Computed values

AuBaMg (space group P4/nmm, #129)
functional: HISS
remark: doubtful: it relaxed to a cell whose proportions differ from the given one's by over 8%
volume: 30.7 Å³/atom

Co6Sn3TiV2 (space group Immm, #71), under an applied pressure of 8 GPa
functional: DFT (PBEsol)
volume: 12.7 Å³/atom

CHf6NO (space group P312, #149), uniaxial strain ε = -1.5% along [1-100]
functional: PET-OMAD-S (machine-learned potential)
volume: 15.0 Å³/atom

ZrTe (space group P4/nmm), +2.4% biaxial strain in the (001) plane
functional: vdW-DF3-opt1
theoretical band gap: 0.00 eV

Cl6GeNa2Sn (space group R3, #146)
functional: HISS
lowest optical phonon at the zone centre (negative if imaginary): 41.19 cm⁻¹

Ca2F2S (space group I4/mmm, #139)
functional: DFT (PBEsol)
mean electronic relative permittivity: 3.983
long-wavelength refractive index (mean over directions): 1.996
birefringence (extraordinary less ordinary index): -0.190

BiAsS3 (space group Pmn21)
functional: r2SCAN+D3(BJ)
formation energy: -0.31 eV/atom

hcp lutetium, +2% isotropic strain within the (11-20) plane
functional: MS2
volume: 28.7 Å³/atom
experiment: unstrained Lu (P63/mmc): volume 29.50 Å³/atom (diffraction)

C6Si3Ta2Ti (space group P3m1, #156), shear strain of +3.6% between the [0001] and [11-20] directions
functional: DFT (PBEsol)
remark: without LO-TO splitting
highest zone-center phonon: 771 cm-1

BiClO2Sn (space group I4mm, #107)
functional: LDA (VWN)
electron effective mass: 0.29 m_e

Cu2SbTe (space group Amm2, #38)
functional: DFT (PBEsol)
resistivity at 300 K: 17.8 μΩ cm

ZrPtGa (space group P63/mmc), +1.5% uniaxial strain along [11-20]
functional: DFT (PBEsol)
volume: 16.8 Å³/atom

Ge4SSe3 (space group R-3m)
functional: PET-OMat-S (machine-learned potential)
volume: 22.1 Å³/atom

Ti5W (space group P4/mmm, #123)
functional: DFT (PBEsol)
density of states within about 0.2 eV of the Fermi level: 1.968 states/eV per atom
Drude plasma energy (mean over directions): 5.324 eV
Drude plasma energy (in the basal plane): 6.029 eV
Drude plasma energy (along c): 3.514 eV
resistivity times mean free path, ρλ (mean over directions): 5.293 10⁻¹⁶ Ω m²
resistivity times mean free path, ρλ (in the basal plane): 4.115 10⁻¹⁶ Ω m²

Cs2WO4 (cesium tungstate) (space group I-42m, #121)
functional: HSE12
remark: doubtful
hole mass (harmonic mean over directions): 6.723 m_e

Sc2CH2 (space group P-3m1), +1% biaxial strain in the (0001) plane
functional: WC
density of states within about 0.2 eV of the Fermi level: 0.147 states/eV per atom
energy relative to the unstrained cell: 1.542 meV/atom
mean in-plane stress, positive in tension: 2.844 GPa

Ba2MgS3 (space group Immm, #71)
functional: DFT (PBEsol)
bulk modulus: 49 GPa

AuBr2Cs3 (space group I4/mmm, #139)
functional: WC
remark: doubtful: it includes the strain energy of another functional's geometry
formation energy: -1.31 eV/atom

Au2Bi2Cs3Rb (space group Pm, #6)
functional: vdW-DF-cx
hole mass (harmonic mean over directions): 1.190 m_e

AlRhF6 (space group R-3)
functional: DFT-LDA
transverse speed of sound in a polycrystal: 3.204 km/s
elastic Debye temperature: 480.6 K

NbPtSi (space group P63mc)
functional: DFT-LDA
density of states within about 0.2 eV of the Fermi level: 0.660 states/eV per atom

B4P2AsSb (space group Pmm2)
functional: r2SCAN meta-GGA
remark: doubtful: it includes the strain energy of another functional's geometry
formation energy: -0.10 eV/atom

CdHgSe3TeZn2 (space group Cm, #8)
functional: Stillinger-Weber (force field)
shear modulus (Hill average): 26.62 GPa
Young's modulus (Hill average): 69.52 GPa
highest zone-centre vibration of the computed cell: 304.4 cm⁻¹
energy of mixing from CdHgZn2Se4 and CdHgZn2Te4 in the P-42m structure: 12.42 meV/atom
Poisson's ratio (Hill average): 0.306
longitudinal speed of sound in a polycrystal: 3.889 km/s

RhSc2Zn (space group P4/mmm, #123)
functional: WC
density of states within about 0.2 eV of the Fermi level: 0.642 states/eV per atom

AsLaPd (space group F-43m, #216)
functional: DFT (PBEsol)
theoretical smallest direct gap: 0.870 eV

AlB3PSb3 (space group R3m, #160)
functional: r2SCAN meta-GGA
lattice constant a: 3.722 Å
lattice constant c: 37.69 Å
density: 5.022 g/cm³
mean distance to the nearest neighbour: 2.270 Å

Al4AsSb3 (space group P-4m2), -1% uniaxial strain along [100]
functional: DFT (PBEsol)
volume: 27.5 Å³/atom

N2NbV (space group Pmm2, #25), m/n superlattice, m = 1, n = 1
functional: PBEsol+DMFT
largest lasting moment of a d shell in the paramagnet: 0.079 μB
largest instantaneous moment of a d shell: 1.672 μB
mass enhancement of the quasiparticles: 1.193

As3B7P2Sb2 (space group R3m, #160)
functional: DFT (PBEsol)
remark: without LO-TO splitting
highest zone-center phonon: 780 cm-1

GdOSe2Te (space group P4/nmm, #129)
functional: LDA (VWN)
magnetic moment: 1.40 μB/atom

NbNiB4 (space group Cmmm)
functional: HISS
density of states within about 0.4 eV of the Fermi level: 0.242 states/eV per atom

SbSeCl (space group C2/m), +1% biaxial strain in the (100) plane
functional: rVV10
theoretical band gap: 0.61 eV